crystal, space group, system, observed, functional, remark, result
Y2MgGe2, "P4/mbm, No. 127", -, -, DFT (r2SCAN), -, calculated band gap 0.0 eV
FeCoP, P4/nmm, -, -, DFT-PBE, -, volume 11 Å³ per atom
FeOCl-type TiNI, -, -, -, r2SCAN+D3, -, "E_exf 18.4 meV Å⁻²; single-layer E_vac − E_VBM (E_vac − EF for a metal) 5.54 eV; net magnetic moment per unit area of a freestanding monolayer 0 μB per nm²; calculated monolayer Eg,dir − Eg 0.00 eV; calculated band gap shift of the free-standing single layer relative to the bulk 0.09 eV"
tetragonal TaRu, -, -, volume = 15.79 Å³/atom (diffraction), DFT-PBEsol, -, volume 15 Å³ per atom
Ag2Ba9S8, "R-3m, No. 166", -, -, DFT-PBE, -, crystal density 4.52 g/cm3; energy above the convex hull of competing phases 25 meV per atom; E_coh 4.26 eV/atom
CsBrF, "I4/mmm, No. 139", -, -, r2SCAN+rVV10, -, compression modulus 23 GPa
alpha-CsHF2, -, -, -, DFT-PBE, -, magnetization M 0.0 μB per atom
LuCrO3, R3c, -, -, r2SCAN+U, -, magnetization M 0.0 μB per atom
KNaSe2, P63/mmc, -, -, HSE06 under pressure (with r2SCAN+rVV10's cells and pressures), -, derivative of the HSE06 energy gap with respect to ln V 0.15 eV; HSE06 volume deformation potential of the minimum direct band gap 0.15 eV
TaNb2SiB, Pmc21, -, -, DFT-PBE, -, formation energy -0.7 eV/atom
LiAgB2O4, "P-1, No. 2", -, -, r2SCAN+rVV10, -, compression modulus 60 GPa
Na2TiTeO6, "R3, No. 146", -, -, r2SCANh, -, magnetization M 0.0 μB per atom
BaBeSi2Te6, "P1, No. 1", -, -, DFT-PBEsol, -, formation energy -0.4 eV/atom
Cr2H2F3, "C2/c, No. 15", -, -, DFT (r2SCAN), -, volume 10 Å³ per atom
KNi2O4, "Pmmn, No. 59", -, -, r2SCAN+rVV10, -, crystal density 4.27 g/cm3; E_coh 4.48 eV/atom
Cs9Ni8O17, "P-1, No. 2", -, -, DFT (r2SCAN), the magnetic order is undecided, highest magnetic moment on any atom 0.97 μ_B; net magnetization 0.08 T; energetic preference for ferromagnetism over the lowest-lying alternative ordering 0.0 meV per magnetic atom
EuRuAl2, Cmcm, -, -, DFT-PBE, -, calculated band gap 0.0 eV
BaRhGe3, "I4mm, No. 107", -, -, DFT (r2SCAN), -, calculated band gap 0.0 eV
Na2NiSe2, "C2/m, No. 12", -, -, r2SCAN+rVV10, -, volume 22 Å³ per atom
Na2PtH2, "I4/mmm, No. 139", -, -, hybrid DFT (HSE06), -, calculated band gap 0.0 eV
Ti4NiAl8, "Cmmm, No. 65", -, -, DFT (r2SCAN), -, volume 16 Å³ per atom
Ba2RhNbO6, Cmcm, -, -, DFT (r2SCAN), -, crystal density 7.04 g/cm3; E_coh 5.94 eV/atom
BaVCl3, P21/m, -, -, r2SCAN+U, -, formation energy -1.9 eV/atom
V5Re2B8, Immm, -, -, DFT-PBE, -, compression modulus 301 GPa
tetragonal Cu3AsS4, -, compare: mixture, "Cu3AsS4 (Pmn21): volume = 18.46 Å³/atom (diffraction); Cu3AsS4 (phase not stated): formation enthalpy = -172.2 kJ/mol (298 K, EMF)", DFT (LDA), -, DFT-LDA atomic volume 17.25 Å³ per atom; LDA-calculated formation enthalpy ΔHf at 0 K -0.268 eV/atom
ZrRuAl, Cmcm, -, -, DFT (r2SCAN), the magnetic order is undecided, magnetization M 0.1 μB per atom
La4Ga9Ge, "Amm2, No. 38", -, -, DFT (r2SCAN), -, volume 22 Å³ per atom
LiZnN, F-43m, -, "formation enthalpy = -137 kJ/mol (powder, high-temperature oxide melt drop solution calorimetry)", the RPA on formation and cohesion (on PBEsol's orbitals), -, RPA atomization energy per atom 2.81 eV/atom; E_f (RPA) -0.36 eV/atom
TiP, "P63/mmc, No. 194", -, -, DFT-PBE, -, magnetization M 0.0 μB per atom
BiIr2SbS2, "P21, No. 4", -, -, r2SCAN+rVV10, -, magnetization M 0.0 μB per atom
KBaHgBi, "P4/nmm, No. 129", -, -, DFT (r2SCAN), -, magnetization M 0.0 μB per atom
CaEu2H6, "P-6, No. 174", -, -, DFT (r2SCAN), -, formation energy -0.7 eV/atom